First-principles data

We ran r2SCAN on rhombohedral W7Mg3N12 in R-3, No. 148 and found that its volume is 10 Å^3/atom.

When monoclinic Tc3MnO8 in C2/m, No. 12 is calculated with r2SCAN, the volume is 11 Å^3/atom.

We ran r2SCAN on monoclinic AlGa2InO6 in P2_1/c, No. 14 and found that its volume is 11 Å^3/atom.

When monoclinic ZrCuLaN2 in P2_1/m, No. 11 is calculated with r2SCAN, the volume is 14 Å^3/atom.

We ran r²SCAN+U on triclinic V2GaInO6 in P-1, No. 2 and found that its volume is 12 Å^3/atom.

When tetragonal MnTmC in P4_2/mmc, No. 131 is calculated with r2SCAN, the volume is 16 Å^3/atom.

We ran PBEsol on TcCo2Pt in Cmcm and found that its volume is 12 Å^3/atom.

When MgSc2O4 in Cmc21 is calculated with r2SCAN, the volume is 11 Å^3/atom.

In experiments on TiO (C2/m), the volume is 10.80 Å³/atom (diffraction). We ran r2SCAN on alpha-titanium(II) oxide and found that its volume is 11 Å^3/atom.

We ran r2SCAN on orthorhombic AlCo3Mn2 in Cmmm, No. 65 and found that its volume is 12 Å^3/atom.

Experimentally, AuYGe (P63mc) has a volume of 20.52 Å³/atom (diffraction). We ran r2SCAN on hexagonal AuYGe in P6_3mc, No. 186 and found that its volume is 21 Å^3/atom.

When triclinic Mo20O49 in P1, No. 1 is calculated with r²SCAN+U, the volume is 18 Å^3/atom.